DFT results

Task: estimate the r2SCAN result for a (010) slab of MnFeS₃ (manganese iron sulfide) (P2₁/m, #11) (8.1 Å film).
Answer: net magnetic moment 1.3 μB/atom

Q: What does r2SCAN+rVV10 give for a (010) slab of NaMn₃O₆ (sodium manganese oxide) (C2/m, #12) (16.9 Å film)?
A: The net magnetic moment is 0.9 μB/atom.

Q: What does rSCAN give for H2 K1 Mn1 O5 P1(100) (Pmn2₁, #31) (11.3 Å film) (remark: not the ground state)?
A: The net magnetic moment is 0.5 μB/atom.

Q: What does PBEsol give for intermetallic Co₅NiCu₁₀ (Amm2, #38)?
A: The net magnetic moment is 0.5 μB/atom.

Task: estimate the r2SCAN result for the (001) surface of LaCrF6 (Fm-3m) (12.6 Å film).
Answer: net magnetic moment 0.4 μB/atom

Q: What does N12 give for intermetallic PtNi₂(100) (C2/m, #12) (15.4 Å film)?
A: The net magnetic moment is 0.5 μB/atom.

Task: estimate the HSE06 result for a thin film exposing the (110) face of intermetallic Ir₂ZnAl (about 13 Å thick, with Co for the outermost Ir).
Answer: net magnetic moment 0.3 μB/atom

Q: What does HSE06 give for CrWN₂ (chromium tungsten nitride) (R3m, #160) (remark: not the ground state)?
A: The net magnetic moment is 0.8 μB/atom.

Q: What does HSE06 give for intermetallic Fe₂CoNi (R3m, #160)?
A: The net magnetic moment is 2.2 μB/atom.

Q: What does PBEsol give for the (0001) surface of Co3Ni2 (R-3m) (10.0 Å film)?
A: The net magnetic moment is 1.3 μB/atom.

Q: What does r2SCAN+rVV10 give for PbSb2O6-type manganese(II) antimonate?
A: The net magnetic moment is 0.6 μB/atom.
Experiment gives it a saturation moment per atom of 0.5444 μB (powder, in a saturating field, 2.4 K, pulsed-field magnetisation up to 25 T).

Task: estimate the TASK result for the (11-20) surface of TlCrVI6 (P312) (14.2 Å film).
Answer: net magnetic moment 0.7 μB/atom

Task: estimate the HSE06 result for hexagonal gadox(101̄1) (P3̄m1, #164) (8.9 Å film).
Answer: net magnetic moment 2.8 μB/atom

Q: What does r2SCAN give for a (001) slab of CsVSe₂ (cesium vanadium selenide) (C2/c, #15) (10.6 Å film)?
A: The net magnetic moment is 0.5 μB/atom.

Task: estimate the r2SCAN result for alpha-Sr₂VO₄(001) (I4/mmm, #139) (6.3 Å film).
Answer: net magnetic moment 0.1 μB/atom

Task: estimate the r2SCAN result for intermetallic V₂Ni₃(001) (Cmcm, #63) (4.1 Å film).
Answer: net magnetic moment 0.5 μB/atom

Task: estimate the r2SCAN+D3(BJ)-ATM result for a (112̄0) slab of La₂RuAlO₆ (lanthanum ruthenium aluminum oxide) (R3̄, #148) (8.3 Å film).
Answer: net magnetic moment 0.1 μB/atom

Q: What does PBEsol give for intermetallic FeCo₆Ni₅(001) (Immm, #71) (15.5 Å film)?
A: The net magnetic moment is 1.3 μB/atom.

Q: What does r2SCAN+rVV10 give for Co1 O6 Se1 Sr1(112̄0) (P312, #149) (9.7 Å film)?
A: The net magnetic moment is 0.2 μB/atom.

Q: What does HSE06 give for a thin film exposing the (101̄0) face of Ca₃MnGa₃Ge₂ (calcium manganese gallium germanide) (about 12 Å thick (on the ordered crystal's own axes), with Y for the outermost Ca)?
A: The net magnetic moment is 0.4 μB/atom.

Task: estimate the PBEsol+U result for a (100) slab of uranium(V,VI) oxide (U₃O₈) (Cmmm, #65) (3.5 Å film).
Answer: net magnetic moment 0.2 μB/atom

Q: What does LDA give for N2 Te1 U2(101) (I4/mmm, #139) (3.7 Å film)?
A: The net magnetic moment is 0.8 μB/atom.

Task: estimate the HSE12s result for Ta₂VO₆ (tantalum vanadium oxide) (P3̄1m, #162).
Answer: net magnetic moment 0.3 μB/atom

Q: What does r2SCAN give for intermetallic Co₅Pt₄Ni₄ (I4/m, #87)?
A: The net magnetic moment is 1.1 μB/atom.